Lattice constant c: theory against experiment

Cs2LiCrF6 (P-3m1)
- expt.: 5.106 Å (2L elpasolite, Cs2LiGaF6 type)
- calculated, PBEsol: 5.064 Å
- calculated, PBE+U: 5.194 Å

Ce2Zn17 (R-3m)
- expt.: 13.285 Å (diffraction)
- calculated, PBE: 13.27 Å
- calculated, PBEsol: 13 Å

LaIrIn5 (P4/mmm)
- expt.: 7.579 Å (single crystal, single-crystal X-ray diffraction)
- calculated, PBEsol: 7.533 Å
- calculated, PBE: 7.677 Å
- calculated, r²SCAN: 7.618 Å

ThCo2Si2 (I4/mmm)
- expt.: 9.76 Å (diffraction)
- calculated, PBEsol: 9.571 Å